We ran MS0 on the (010) surface of Cs2SbTl in P21/m (4.7 Å film) and found that its conduction band minimum below the vacuum level is 1.58 eV.

When a two-dimensional (2D) nanosheet of ClCrS in Pmmn (2 layers) is calculated with HSE12, the conduction band minimum below the vacuum level is 5.23 eV.

When Ru_In in zinc-blende InN (1 in 16) is calculated with HSE06 (remark: doubtful: it includes the strain energy of another functional's geometry), the ΔE_sub is 2.42 eV.

When Pt2Si in I4/mmm is calculated with HSEsol, the density of states within about 0.4 eV of the Fermi energy is 0.206 states/eV per atom.

We ran HSE06 on Zr4Ni8AlGaSb2 in C2/m and found that its computed energy band gap is 0.00 eV.

We ran HSE06 on the (110) surface of Hg2SeTe in I-42d (6.7 Å film) and found that its conduction band minimum below the vacuum level is 4.16 eV.

When AgAl6Cu2Ni in P3m1 is calculated with r2SCAN+rVV10, the V/N is 14.9 A^3/atom.

We ran r2SCAN on neutral V_Ti (8-fold site) in P3Ti5 in P63/mcm (32-atom cell, P-rich) and found that its E_f is -0.36 eV.

We ran PBEsol on Pd5Pt in P-6m2 and found that its V/N is 14.7 A^3/atom.

We ran HSE06 on Ca2ZnCdP2 in P2/m and found that its formation energy is -0.77 eV/atom.

We ran PBEsol on the (001) surface of Ga2Ni8Sb in C2/m (5.5 Å film) and found that its computed energy band gap is 0.00 eV.

When Bi_Se (site 2 of 2) in RbSe in P31m (1 in 18) is calculated with MACE-MPA-0 (machine-learned potential), the ΔE_sub is 1.55 eV.

When Al_Be in BeF4Sr in P21/c (1 in 8) is calculated with r2SCAN, the ΔE_sub is 2.70 eV.

When Ge2LaPt2Sc in P-3m1 is calculated with PBEsol, the lattice parameter along the a axis is 4.363 angstrom, the cell length c is 7.046 angstrom, the mass density is 10.28 g cm⁻³, the average nearest-neighbor distance ⟨dNN⟩ is 2.698 angstrom and the minimum interatomic distance is 2.522 angstrom.

We ran PBEsol on SrIrCuO5 in C2/c and found that its density of states within about 0.4 eV of the Fermi energy is 0.712 states/eV per atom, its spin polarization near the Fermi level is 0.98 % and its largest local magnetic moment (spin contribution) is 0.086 Bohr magnetons.

When a sheet of WSeTe is calculated with mTASK, the work function Φ is 4.36 eV.

We ran PBEsol on the (101) surface of CuGa2Te4 in I-42m (15.5 Å film) and found that its density of states within about 0.2 eV of the Fermi energy is 0.500 states/eV per atom.

When W_Ag in orthorhombic AgCNS (12.5% W) is calculated with PBEsol, the computed widest DOS gap near the Fermi level EF is 1.129 eV. In the lab, AgCNS (C2/c) shows a band gap of 3.4 eV (powder, nanostructure, diffuse reflectance).

We ran LDA on the (100) surface of θ-Al2O3 (22.9 Å film) and found that its conduction band minimum below the vacuum level is 2.67 eV. Measurements on Al2O3 (amorphous) find an electron affinity of 3 eV.

We ran PET-OMat-S (machine-learned potential) on Cu4Pd in C2/m and found that its V/N is 12.6 A^3/atom. When Cu4Pd (P42/m) is measured, the volume is 12.44 Å³/atom (diffraction).

We ran PET-OMat-S (machine-learned potential) on neutral V_Pd (site 2 of 2) in Pd4YZn8 in C2/m (26-atom cell, from the pure elements) and found that its E_f is 1.73 eV.

When Co substituting for Cr (site 2 of 2) in TiCrN2 in P-3m1 (1 in 12) is calculated with r2SCAN (remark: not the ground state), the lattice parameter along the a axis is 2.980 angstrom, the cell length c is 14.46 angstrom, the average distance from the dopant site to its 6 nearest neighbors is 2.176 angstrom and the change in average atomic volume is -0.007 %.

When the (110) surface of CoFe2NiPt2 in P4mm (3.7 Å film) is calculated with HSE06, the density of states within about 0.2 eV of the Fermi energy is 0.204 states/eV per atom, the spin polarization near the Fermi level is -3.29 % and the largest local magnetic moment (spin contribution) is 3.527 Bohr magnetons.

When the (010) surface of Cs2NH5 in Cm (4.4 Å film) is calculated with sX-LDA, the valence band maximum below the vacuum level is 3.58 eV.

When the (100) surface of CuS2Y in Pnma (19.9 Å film) is calculated with PBEsol, the valence band maximum below the vacuum level is 5.45 eV.

When Ir3Y in C2/m is calculated with PBEsol, the V/N is 17.2 A^3/atom.

We ran PBEsol on the (100) surface of InPt2Sr2 in C2/c (14.9 Å film) and found that its work function Φ is 2.92 eV.

We ran PBEsol+D3 on Mg substituting for In in LiCd2InTe4 in I-42m (1 in 4) and found that its ΔE_sub is 0.09 eV.

We ran r2SCAN on the (11-20) surface of RbNaTlBi in R3m (5.3 Å film) and found that its average nearest-neighbor distance ⟨dNN⟩ is 3.232 angstrom, its geometric slab thickness excluding atomic radii is 3.445 angstrom and its minimum interatomic distance is 3.063 angstrom.

When a sheet of V3Te2 in I4/mmm (2 layers) is calculated with r2SCAN+rVV10, the computed energy band gap is 0.00 eV.

When a (111) film of IrRh3 (about 11 Å thick, with Co for the outermost Ir) is calculated with HSE06 (remark: doubtful), the work function Φ is 4.74 eV.

When the (10-10) surface of Ag2GaPdY4 in R-3m (7.2 Å film) is calculated with r2SCAN, the density of states within about 0.2 eV of the Fermi energy is 0.680 states/eV per atom.